Crystal; Symmetry; System; experiment; Method; Remark; Result
tellurium dioxide; Ima2, No. 46; under +4.5% shear between [001] and [100]; -; r²SCAN; -; "average nearest-neighbor distance 1.882 Å; shortest O–neighbor distance in the first coordination shell 1.858 Å; distance from O to its farthest first-shell neighbor 2.153 Å"
Hf5PbSe8; C2/m, No. 12; (100)-plane biaxial strain: +2%; -; LDA; -; mean density of states in a window of roughly ±0.4 eV centred on EF 0.506 states/eV per atom
CrTeBr; R3m; -; -; rVV10; -; formation energy per atom -0.55 eV/atom
UPtGa5; P4/mmm, No. 123; -; -; GGA-PBEsol; -; cell volume per atom 17.7 Å³ per atom
CSi5; R32, No. 155; (0001)-plane biaxial strain: +1%; -; N12; -; "E_strained − E_unstrained 2.571 meV per atom; mean in-plane stress σ∥ (positive = tensile) 2.798 GPa"
bcc aluminum; -; at p = 10 GPa; Al (Fm-3m) at ambient pressure: volume 16.60 Å³/atom (diffraction); MEAM (force field); -; cell volume per atom 15.1 Å³ per atom
AuCuPdSn; Ama2, No. 40; -; -; r²SCAN; -; formation energy per atom -0.18 eV/atom
C8H4Cr2Te8P2; Cmce; -; -; mBEEF; doubtful: it includes the strain energy of another functional's geometry; formation energy per atom 0.50 eV/atom
Yb3PbC; Pm-3m, No. 221; -; -; SevenNet-0 (machine-learned potential); -; formation energy per atom -0.15 eV/atom
MgHgS2; P3m1; -; -; GGA-PBEsol; -; formation energy per atom -0.80 eV/atom
RbMg3CdP3; Pmm2, No. 25; in the unit cell of CsMg3CdP3; -; GGA-PBEsol; -; Debye temperature ΘD from the average sound velocity 235.2 K
CdHgZn6Te8; Cm, No. 8; -; -; Stillinger-Weber (force field); without LO-TO splitting; highest phonon wavenumber at q = 0 (without LO–TO splitting) 274 cm^-1
Sc3RhIr2Ge3; Amm2, No. 38; -; -; vdW-DF-cx; doubtful: it includes the strain energy of another functional's geometry; formation energy per atom -0.99 eV/atom
Hf3SSe2Te3; P3m1, No. 156; -; -; r²SCAN+rVV10; -; formation energy per atom -1.30 eV/atom
MgZr2Pt4Zn; R-3m, No. 166; R-3m-type order, 50% pairs of dissimilar atoms; -; HSEsol; -; mean density of states in a window of roughly ±0.4 eV centred on EF 0.378 states/eV per atom
InCu2SnBi; C2/m, No. 12; -; -; GGA-PBEsol; -; wavenumber of the lowest-lying optical phonon at the Brillouin zone centre (negative if imaginary) 38.22 cm^-1
Ba2HfBiO6; P2_1/c, No. 14; in the unit cell of Sr2HfBiO6; -; mBEEF; -; mean density of states in a window of roughly ±0.4 eV centred on EF 0.186 states/eV per atom
MnCoZn4; Immm, No. 71; -; -; HSE06; -; cell volume per atom 14.3 Å³ per atom
Ag2GeS3; Cc; +1.5% biaxial strain in the (001) plane; unstrained Ag2GeS3 (Cmc21): volume 22.06 Å³/atom (diffraction); GGA-PBEsol; -; cell volume per atom 21.9 Å³ per atom
nickeline (nickel arsenide); -; -; volume 14.07 Å³/atom (diffraction); WC; -; cell volume per atom 14.0 Å³ per atom
NbCo3NiAg; R3m; at 2 GPa; -; PBEsol+DMFT; -; "highest long-lived on-site d-electron moment in the paramagnetic (PM) phase 0.522 μ_B; largest instantaneous d-shell magnetic moment 1.768 μ_B; ratio of the quasiparticle effective mass to the band mass 1.856"
InGeSb; Cm, No. 8; -; -; PET-MAD-S 1.6 (machine-learned potential); -; formation energy per atom 0.14 eV/atom
C15 ScNi2; -; [001] axis strained by +2%, remaining dimensions unchanged; -; r²SCAN; -; "mean density of states in a window of roughly ±0.2 eV centred on EF 0.705 states/eV per atom; E_strained − E_unstrained 3.603 meV per atom; uniaxial stress (tension positive) 4.177 GPa"
Cs2CuAsCl6; Fm-3m, No. 225; -; -; GGA-PBEsol; -; "ρ_calc 4.080 g/cm^3; average nearest-neighbor distance 2.697 Å; unit cell dimension a 10.02 Å"
B2 WMo; Pm-3m, No. 221; (001)-plane biaxial strain: +1%; -; SevenNet-0 (machine-learned potential); without LO-TO splitting; highest phonon wavenumber at q = 0 (without LO–TO splitting) 100 cm^-1
2H-copper gallium oxide; P6_3/mmc, No. 194; -; CuGaO2 (R-3m): volume 11.32 Å³/atom (diffraction); GGA-PBEsol; -; cell volume per atom 10.9 Å³ per atom
15R-silicon carbide; -; uniaxial strain ε = +1.6% along [1-100]; -; MEAM (force field); -; "E_strained − E_unstrained 2.960 meV per atom; uniaxial stress (tension positive) 5.752 GPa"
Sr2YO3; P-3m1, No. 164; P3m1-type order, 33% pairs of dissimilar atoms; -; HISS+SOC; -; calculated electronic band gap 0.00 eV
AgZn5; Cmmm, No. 65; -; -; PET-OMat-S (machine-learned potential); -; cell volume per atom 15.4 Å³ per atom
BaSrPbRuO6; F-43m; -; -; LDA; not the ground state; cell volume per atom 13.9 Å³ per atom
BaSrY2O5; P-1; -; -; r²SCAN; -; calculated electronic band gap 3.53 eV
Rb2LiAlH6; Fm-3m, No. 225; -; -; r²SCAN; -; calculated Eg (direct) 3.380 eV